RhCuSe4 in P2/m was studied in TM, where its electronic density of states near the Fermi level (within about 0.2 eV) equals 0.180 states/eV per atom. Within WC, orthorhombic YAgZrS4 (yttrium silver zirconium sulfide) in #74 (remark: doubtful: it includes the strain energy of another functional's geometry) is found to have a formation energy of -1.48 eV per atom. Within r2SCAN, S substituting for Se in RbCo2Se2 in I4/mmm (1 in 10) (remark: doubtful: it relaxed to a cell whose proportions differ from the given one's by over 8%) is found to have an electronic density of states near the Fermi level (within about 0.4 eV) of 0.397 states/eV per atom, a DOS spin polarization near EF of -60.39 %, a net magnetic moment of the simulation cell (spin only) of 24.98 Bohr magnetons and a maximum local spin moment of 2.248 Bohr magnetons. Within r2SCAN+rVV10, the (10-10) surface of CsMnBr3 in P63/mmc (13.1 Å film) (remark: not the ground state) is found to have a maximum local spin moment of 4.601 Bohr magnetons. Within SevenNet-0 (machine-learned potential), a neutral Se vacancy (5-fold site) in Ca6ZrSe8 in Fm-3m (30-atom cell, from the pure elements) is found to have a formation energy E_f of 2.81 eV. The (001) surface of tetragonal La4YSe5 (lanthanum yttrium selenide) in #87 (6.0 Å film) was studied in r2SCAN, where its surface energy σ equals 0.49 J/m². Within evGW0@r2SCAN, beta-tridymite SiO2 is found to have a theoretical energy gap of 8.90 eV. Experimentally, SiO2 (α-quartz, P3121) has a band gap of 8.9 eV. Within HSE06, Mo(Ge) in rutile GeO2 (1 in 16) (remark: doubtful: it includes the strain energy of another functional's geometry) is found to have an energy of substitution of 0.09 eV. Within r2SCAN, the (11-20) surface of trigonal Pt-Ni-Ag-Al compound PtNiAgAl3 in #156 (4.3 Å film) is found to have a mean distance to the closest neighbouring atom of 2.461 Å, a z_max − z_min of the slab's atomic positions of 3.009 Å and a separation of the closest pair of atoms of 2.348 Å. A two-dimensional (2D) nanosheet of rhombohedral ScCl (scandium chloride) in #166 (2 layers) was studied in r2SCAN+D3(BJ), where its electronic density of states near the Fermi level (within about 0.2 eV) equals 1.633 states/eV per atom. V(W) (q = 0) (next to 4 Pd, 6 Pt and 2 W) in orthorhombic W-Pt-Pd compound W2Pt3Pd in #25 (36-atom cell) was studied in r2SCAN, where its mean radial shift ⟨Δr⟩ of the defect's first neighbours (negative if inward) equals 0.007 Å and its largest displacement of a host atom equals 0.066 Å. chalcopyrite BeSiAs2 in #122 was studied in MACE-MPA-0+D3(BJ) (machine-learned potential), where its formation energy equals -0.19 eV per atom. Hf substituting for V in a sheet of V2CdBr6 (1 in 10) was studied in PBEsol, where its IP equals 4.19 eV. Within PET-OMat-S (machine-learned potential), tetragonal Ti-Ta-Pt compound TiTa5Pt2 in #115 is found to have a formation energy of -0.48 eV per atom. scheelite-type CaMoO4 in #88 was studied in r2SCAN+rVV10, where its theoretical widest band gap in the vicinity of the Fermi level equals 3.754 eV and its theoretical HOMO-LUMO gap equals 3.754 eV. In experiments on CaMoO4 (I41/a), the band gap is 3.79 eV (tetragonal scheelite, powder, UV-vis diffuse reflectance). Within PBEsol, Cu(Rh) (q = 0) in tetragonal ScRhCuSi2 (scandium rhodium copper silicide) in #119 (25-atom cell) is found to have an electronic density of states near the Fermi level (within about 0.4 eV) of 0.506 states/eV per atom. Within MS1, V(In) (q = 0) (site 5 of 5) in orthorhombic In5GaP5Sb in #25 (24-atom cell) (remark: doubtful: the moment doesn't fit the electron count, so bands are partly filled on this k-mesh) is found to have a net magnetic moment of the simulation cell (spin only) of 1.697 Bohr magnetons and a maximum local spin moment of 0.280 Bohr magnetons. The (11-20) surface of hexagonal Pd2AsTe in #187 (6.0 Å film) was studied in HSEsol, where its work function φ equals 5.01 eV. Within PBEsol, the (100) surface of tetragonal LaAuAgGe2 (lanthanum gold silver germanide) in #119 (4.4 Å film) is found to have a surface energy σ of 1.14 J/m². Within r2SCAN+rVV10, F(S) (site 7 of 7) in trigonal W3ReS7Se in #156 (1 in 21) is found to have an electronic density of states near the Fermi level (within about 0.4 eV) of 0.298 states/eV per atom. Within r2SCAN+D4, V(Na) (q = 0) (site 1 of 2) in rhombohedral Na2TlSbI6 in #146 (30-atom cell, from the pure elements) (remark: doubtful: it includes the strain energy of another functional's geometry) is found to have a formation energy E_f of 3.53 eV. Within PBEsol, the (11-20) surface of CaZnGe in P-6m2 (8.4 Å film) is found to have a theoretical energy gap of 0.00 eV. V(Sc) (q = 0) (site 2 of 2) in tetragonal Sc-Pd-Sn compound Sc3Pd12Sn in #123 (32-atom cell, from the pure elements) was studied in MACE-MPA-0 (machine-learned potential), where its formation energy E_f equals 4.78 eV. A neutral As vacancy (site 2 of 2) in La5YAs6 in C2/m (36-atom cell, from the pure elements) was studied in LDA (remark: doubtful: it includes the strain energy of another functional's geometry), where its formation energy E_f equals 3.36 eV.